At the r2SCAN+rVV10 level, InSbSe (P3m1) shows a cell volume per atom of 32 Å^3/atom. At the r²SCAN level, Sc13Ge16 (Cmcm) shows a cell volume per atom of 19 Å^3/atom. According to r²SCAN, Bi2O3 (P213) has a cell volume per atom of 19 Å^3/atom. In experiments on Bi2O3 (P-421c), the volume is 16.88 Å³/atom (diffraction). At the r²SCAN level, VMo3O8 (P1) (without spin polarization) shows a cell volume per atom of 11 Å^3/atom. At the r2SCAN+rVV10 level, Li3NbS4 (I41/amd) shows a cell volume per atom of 17 Å^3/atom. At the r²SCAN level, BiNb2O6 (C2/c) shows a cell volume per atom of 13 Å^3/atom. According to r2SCAN+rVV10, ZnSnSbP (Cc) has a cell volume per atom of 26 Å^3/atom. According to r2SCAN+rVV10, Pb3Bi4Te6 (R-3m) has a cell volume per atom of 35 Å^3/atom. According to HSE06, RaGeSi5N8 (Pmn21) has a cell volume per atom of 12 Å^3/atom. At the HSEsol level, Ag15Cd8Ge8BSe32 (P1) shows a cell volume per atom of 25 Å^3/atom. At the r²SCAN level, Sc2Pd3Ga (P-3m1) shows a cell volume per atom of 17 Å^3/atom. At the vdW-DF-cx level, ScTe3 (P21/m) shows a cell volume per atom of 28 Å^3/atom. According to r²SCAN, Sc2Zr2Tl2C3 (R-3m) has a cell volume per atom of 17 Å^3/atom. According to r²SCAN, Tl3VO4 (Imm2) has a cell volume per atom of 20 Å^3/atom. According to r²SCAN, ZrMnZn4 (F-43m) has a cell volume per atom of 15 Å^3/atom. According to r²SCAN, BPH (P-3m1) has a cell volume per atom of 12 Å^3/atom.